Computed values

1. WC-type molybdenum mononitride in P-6m2, No. 187: GGA-PBEsol cell volume per atom 9.9 Å3/atom [experiment: MoN (P63mc): volume = 10.01 Å³/atom (diffraction)]
2. monoclinic CdBe4S3Se2 in Cm, No. 8, neutral beryllium vacancy defect (site 2 of 4), pure-element reservoirs, 30-atom supercell: SCAN (remark: doubtful: it includes the strain energy of another functional's geometry) defect formation enthalpy ΔHf 4.10 eV
3. monoclinic chromium thiophosphate in C2/m, No. 12, two-dimensional (2D) nanosheet, 2L: rev-vdW-DF2 calculated band gap 0.58 eV [experiment: bulk CrPS4 (C2/m): optical gap = 1.4 eV (optical absorption edge)]
4. claudetite I (arsenic trioxide): PBE+D3(BJ) average interlayer spacing 6.399 Å
5. hexagonal ZrTi5O6 in P-6, No. 174: GGA-PBEsol (remark: doubtful: it includes the strain energy of another functional's geometry) formation enthalpy -2.86 eV per atom
6. matlockite-type yttrium oxychloride: GGA-PBE formation enthalpy -3.10 eV per atom [experiment: formation enthalpy = -1005 kJ/mol (powder, 298 K, solution calorimetry in 4 N HCl)]
7. hexagonal cadmium telluride(10-10) in P6_3mc, No. 186, 7.9 Å thick: GGA-PBE electron affinity χ 3.72 eV [experiment: CdTe (zinc blende, F-43m): electron affinity = 4.28 eV (300 K)]
8. monoclinic AgAl5(0 0 1) in P2/m, No. 10, 6.9 Å thick: r²SCAN electronic DOS in a window of about ±0.2 eV centered on the Fermi energy 0.489 states/eV per atom
9. trigonal VTaNbC3 in P3m1, No. 156, niobium-site zirconium, site fraction 1/4: GGA-PBEsol (remark: doubtful: the cells may differ in a second way, such as a distortion that only some of them made, so their differences needn't come from the stated change) electronic DOS in a window of about ±0.4 eV centered on the Fermi energy 0.364 states/eV per atom
10. hexagonal tungsten disulfide in P6_3/mmc, No. 194, two-dimensional (2D) nanosheet, 2L: optB88-vdW calculated minimum direct energy gap 1.785 eV [experiment: bulk WS2 (P63/mmc): smallest direct gap = 1.97 eV (spectroscopic ellipsometry)]
11. Sn3GeS4Se4, sheet: GGA-PBE (remark: doubtful: it includes the strain energy of another functional's geometry) formation enthalpy -0.27 eV per atom
12. monoclinic GeSiN2O in P2_1, No. 4, silicon-site boron, x_B = 16.7%: GGA-PBEsol unit-cell parameter a 5.325 Å, lattice parameter b 4.946 Å, cell parameter along the c axis 5.351 Å, average nearest-neighbor distance at the 4-coordinate dopant site 1.550 Å, lattice volume change on a per-atom basis -2.541 %
13. zinc-blende AlAs in F-43m, neutral Al-on-As antisite, 32-atom cell: TASK calculated widest band gap in the vicinity of the Fermi level 1.195 eV, calculated HOMO-LUMO gap 0.000 eV [experiment: undoped AlAs (F-43m): band gap = 2.16 eV (approximate)]
14. LaSi2 in Fddd: DFT-LDA calculated band gap 0.00 eV [experiment: LaSi2 (I41/amd): band gap = 0 eV (a metal, no gap)]
15. hexagonal CaZn5 in P6/mmm, No. 191: PET-MAD-S 1.6 (machine-learned potential) formation enthalpy -0.29 eV per atom [experiment: formation enthalpy = -138.1 kJ/mol (ξ)]
16. monoclinic AlB3N4 in Pm, No. 6, neutral boron vacancy defect (site 3 of 3), pure-element reservoirs, 32-atom supercell: rev-vdW-DF2 defect formation enthalpy ΔHf 7.86 eV
17. CdHgTe2 in P1, neutral Hg vacancy (2-fold site), 24-atom cell, from the pure elements: GGA-PBE defect formation enthalpy ΔHf 0.84 eV
18. high-temperature clinoenstatite (magnesium metasilicate) in C2/c, No. 15, (0 0 1) slab, 4.9 Å thick: GGA-PBEsol mean NN distance 1.698 Å, height difference between the highest and lowest nuclei in the film 3.656 Å, shortest interatomic distance d_min 1.603 Å
19. monoclinic W2Mo5 in C2/m, No. 12: SevenNet-l3i5 (machine-learned potential) min. optical phonon freq. at Γ (imag. as negative) 71.26 cm^-1
20. Mg3P2 in P-3m1, (11-20) surface, 8.3 Å film: GGA-PBEsol mean NN distance 2.544 Å, height difference between the highest and lowest nuclei in the film 6.382 Å, shortest interatomic distance d_min 2.502 Å
21. trigonal selenium in P3_121, No. 152: PBE+D3(BJ) unit-cell parameter a 4.059 Å, cell parameter along the c axis 5.136 Å, density 5.367 g/cm³, mean NN distance 2.445 Å, average bond length from Se to its 2 closest atoms 2.445 Å [experiment: a = 4.36, c = 4.95 Å (gray, 298 K), density = 4.8 g/cm³ (hexagonal, 300 K)]
22. ScAlO3 perovskite in Pnma, (001) surface, 9.9 Å film: GGA-PBEsol (remark: doubtful: it includes the strain energy of another functional's geometry) surface energy σ 1.86 J/m²
23. monoclinic BiSb3SeTe5 in Cm, No. 8, two-dimensional (2D) nanosheet, 1 monolayer: PBE+D3 ionization potential (IP) 4.96 eV
24. tetragonal Li3TlTe2Se in P4/mmm, No. 123: GGA-PBE cell volume per atom 29.1 Å3/atom